wurtzite cadmium telluride in P6_3mc, ε_[0001] = -1%, uniaxial
functional: optB88-vdW
remark: without LO-TO splitting
highest zone-center phonon frequency: 141 cm-1
measured: unstrained CdTe (F-43m): highest zone-centre phonon 141 cm⁻¹ (Raman scattering)

SrAl4S7 in C2/c
functional: DFT-r2SCAN
remark: without LO-TO splitting
highest zone-center phonon frequency: 527 cm-1

BaLa3Al8 in P3m1
functional: PET-MAD-S 1.6 (machine-learned potential)
remark: without LO-TO splitting
highest zone-center phonon frequency: 244 cm-1

SrCaIr4Ge4 in Cmmm
functional: HISS
remark: without LO-TO splitting
highest zone-center phonon frequency: 272 cm-1

ZrNbN2 in P4/mmm, +3.38% shear strain between [110] and [001]
functional: optB88-vdW
remark: without LO-TO splitting
highest zone-center phonon frequency: 501 cm-1

SrAg2Ga in R-3m
functional: DFT-HSE06
remark: without LO-TO splitting
highest zone-center phonon frequency: 164 cm-1

FrInO2 in I-42d, ε_[100] = -2%, uniaxial
functional: DFT-PBEsol
remark: without LO-TO splitting
highest zone-center phonon frequency: 663 cm-1

chalcopyrite CuBS2, (100) plane strained biaxially by +1.5%
functional: DFT-PBEsol
remark: without LO-TO splitting
highest zone-center phonon frequency: 645 cm-1

MgGeN2 (magnesium germanium nitride) in R-3m, (10-10) plane strained biaxially by +3%
functional: DFT-r2SCAN
remark: without LO-TO splitting
highest zone-center phonon frequency: 665 cm-1

RbKTl2Ag4Te4 in C2/m
functional: DFT-r2SCAN
remark: without LO-TO splitting
highest zone-center phonon frequency: 145 cm-1

OsSi2 in Fm-3m
functional: DFT-HSE06
remark: without LO-TO splitting
highest zone-center phonon frequency: 277 cm-1

Y2Co2RhSi in C2/m
functional: PET-OMat-S (machine-learned potential)
remark: without LO-TO splitting
highest zone-center phonon frequency: 322 cm-1

Fr2MoCuI6 in Fm-3m
functional: DFT-HSE06
remark: not the ground state; without LO-TO splitting
highest zone-center phonon frequency: 170 cm-1

BaCoNiSb2 in I-4m2
functional: DFT-HSE06
remark: doubtful: it relaxed to a cell whose proportions differ from the given one's by over 8%; without LO-TO splitting
highest zone-center phonon frequency: 169 cm-1

PdCuGa2 in Fm-3m
functional: PET-OMAD-S (machine-learned potential)
remark: without LO-TO splitting
highest zone-center phonon frequency: 157 cm-1

Nb4N5 in I4/m, +1.6% biaxial strain in (001), no Poisson relaxation
functional: DFT-r2SCAN
remark: without LO-TO splitting
highest zone-center phonon frequency: 615 cm-1

Ca2SCl2 in P-3m1
functional: PET-OMat-S+D3(BJ) (machine-learned potential)
remark: without LO-TO splitting
highest zone-center phonon frequency: 291 cm-1

MgAg2SiSe4 in I-4
functional: PET-MAD-S 1.6 (machine-learned potential)
remark: without LO-TO splitting
highest zone-center phonon frequency: 388 cm-1

ordered PbS0.8Te0.2 in P3m1
functional: MACE-MPA-0 (machine-learned potential)
remark: without LO-TO splitting
highest zone-center phonon frequency: 249 cm-1

SrCo2Ge2 in I4/mmm
functional: DFT-PBEsol
remark: without LO-TO splitting
highest zone-center phonon frequency: 299 cm-1

Hg3S2Se in Immm, using the Cd3S2Se cell parameters
functional: DFT-HSE06
remark: without LO-TO splitting
highest zone-center phonon frequency: 214 cm-1

AgPN2 in I-42d, under 16 GPa pressure
functional: DFT-r2SCAN
remark: without LO-TO splitting
highest zone-center phonon frequency: 1172 cm-1

SrCa2TeO6 in R-3
functional: DFT-PBEsol
remark: without LO-TO splitting
highest zone-center phonon frequency: 690 cm-1

Mg3N2 (magnesium nitride) in R-3c, ε_[0001] = -1%, uniaxial
functional: DFT-r2SCAN
remark: without LO-TO splitting
highest zone-center phonon frequency: 575 cm-1

Y4BiP2Se in P2/m
functional: DFT-PBEsol
remark: without LO-TO splitting
highest zone-center phonon frequency: 298 cm-1

2H-silicon carbide in P6_3mc, under +3% shear between [1-100] and [0001]
functional: DFT-r2SCAN
remark: without LO-TO splitting
highest zone-center phonon frequency: 848 cm-1
measured: unstrained SiC (3C (zinc blende), F-43m): highest zone-centre phonon 797.5 cm⁻¹ (292 K, FTIR reflectance)

LaY2F3At6 in Cm
functional: r2SCAN+D3(BJ)
remark: without LO-TO splitting
highest zone-center phonon frequency: 273 cm-1

ordered Zr0.5Ti0.5W2Mo3 in C2/m
functional: DFT-PBEsol
remark: without LO-TO splitting
highest zone-center phonon frequency: 290 cm-1

ordered InTe0.5S0.5 in Pmn2_1, ε_[001] = -1.2%, uniaxial
functional: DFT-PBEsol
remark: without LO-TO splitting
highest zone-center phonon frequency: 292 cm-1

CsMg4Sb3 in P4/mmm
functional: DFT-PBEsol
remark: without LO-TO splitting
highest zone-center phonon frequency: 272 cm-1

NbFeCoSi in F-43m
functional: DFT-PBEsol
remark: without LO-TO splitting
highest zone-center phonon frequency: 298 cm-1

KNa2Sb in R3m
functional: PET-MAD-S 1.6 (machine-learned potential)
remark: without LO-TO splitting
highest zone-center phonon frequency: 196 cm-1